First-principles data

We ran HSE06 on Cu₃In₃Se₈Si in P4̄, tetragonal and found that its computed E_g (direct) is 1.47 eV, its volumetric mass density is 5.28 g cm⁻³ and its signed distance to the hull of all other phases (positive above) is 12 meV atom⁻¹.
When Cd₂InPd₅(114) in I4/mmm, tetragonal is calculated with r²SCAN+rVV10, the surface energy σ is 1.47 J m⁻².
When Bi₂La₂O₇ in Fd3̄m, cubic is calculated with r2SCAN, the computed band gap is 0.00 eV.
We ran r²SCAN+rVV10 on BiCsTe₃Zn in Cmcm, orthorhombic and found that its modulus of rigidity is 14 GPa and its E is 35 GPa.
When AgAlTe₄Zn₂ in I4̄2m, tetragonal is calculated with Boltzmann equation in r²SCAN+rVV10, the proportion of κ_L due to wave-like phonon tunnelling at 300 K (Boltzmann equation, r2SCAN) is 2.00 %, the r2SCAN Boltzmann-transport lattice thermal conductivity anisotropy (highest/lowest direction) at 300 K is 1.14, the lowest principal lattice thermal conductivity at 300 K from the phonon Boltzmann equation with r2SCAN force constants is 4.09 W/mK, the average relative linewidth ⟨Γ/ω⟩ at 300 K from the r2SCAN phonon Boltzmann equation is 1.35 % and the average lattice thermal conductivity at 300 K from the Boltzmann transport equation with r2SCAN is 4.48 W/mK.
When Ca₄N₄Ti(1̄13) in P1̄, triclinic is calculated with r²SCAN+rVV10, the surface energy σ is 1.25 J m⁻².
When ordered AgAlSe₀.₅S₁.₅ in C2, monoclinic is calculated with r²SCAN+rVV10, the formation energy per atom is -0.85 eV atom⁻¹.
We ran r²SCAN+rVV10 on ordered CuInSe₁.₅S₀.₅(111̄) in C2, monoclinic and found that its surface energy σ is 0.57 J m⁻².
We ran r2SCAN on Lu2TiO5 in Cmcm and found that its r2SCAN electronic dielectric constant is 4.18.
When As₃Cd₄Rb in R3̄m, rhombohedral is calculated with r²SCAN+rVV10, the cell volume per atom is 26.7 Å^3/atom. Experimentally, it has a volume of 26.70 Å³/atom (200 K, diffraction).
When breithauptite (nickel monoantimonide) in P6₃/mmc, hexagonal is calculated with revTPSS, the cell volume per atom is 17.1 Å^3/atom. Measurements on it find a volume of 17.28 Å³/atom (diffraction).
We ran r2SCAN on wurtzite-derived magnesium germanium nitride and found that its computed E_g (direct) is 3.29 eV. Measurements on MgGeN2 (Pna21) find a band gap of 4.28 eV (film, optical transmittance).